When lead zirconate (P4mm, No. 99) is calculated with r2SCANh, the theoretical band gap is 3.26 eV. We ran DFT-PBE on Bi1 Hf1 K1 O6 Sr1 (F-43m, No. 216) (biaxial ε∥ = +1.5%, (111) plane) and found that its volume is 14.8 Å³ per atom. We ran DFT-PBEsol on YbGeP2 (P3m1) and found that its volume is 23.7 Å³ per atom. We ran PET-OMAD-S (machine-learned potential) on As2 Ga1 In1 N4 (P3m1, No. 156) and found that its lowest optical phonon at the zone centre (negative if imaginary) is 61.40 cm⁻¹. We ran PET-OMat-S (machine-learned potential) on Cu1 H2 K1 S2 (P-4m2, No. 115) (under an applied pressure of 8 GPa) and found that its volume is 14.5 Å³ per atom. When spinel NiIn2O4 is calculated with PET-OMat-S (machine-learned potential), the shear modulus (Hill average) is 26.74 GPa, the Young's modulus (Hill average) is 75.32 GPa, the elastic constant C11 is 143.8 GPa, the elastic constant C12 is 133.2 GPa, the elastic constant C44 is 65.75 GPa and the Poisson's ratio (Hill average) is 0.408. When Li2 Nb1 O6 Ta1 (P4/mmm, No. 123) is calculated with DFT-PBEsol, the formation energy is -2.58 eV per atom. When CaF2-type cobalt disilicide ([110] axis strained by +3%, remaining dimensions unchanged) is calculated with MACE-MPA-0 (machine-learned potential) (remark: without LO-TO splitting), the highest zone-center phonon frequency is 308 cm⁻¹. When Cu3 In2 Ni3 (R-3m, No. 166) is calculated with DFT (LDA), the density of states within about 0.2 eV of the Fermi level is 0.535 states/eV per atom. Measurements on CdSe (P63mc) find a volume of 28.05 Å³/atom (diffraction). When sphalerite-type cadmium selenide is calculated with PET-OMAD-S (machine-learned potential), the volume is 28.1 Å³ per atom. When C1 O8 Si3 (P3m1, No. 156) is calculated with AM05, the volume is 15.5 Å³ per atom. When Cr1 In1 O3 (Pnma, No. 62) is calculated with hybrid DFT (HSE06) (remark: not the ground state), the net magnetic moment is 0.60 μB per atom.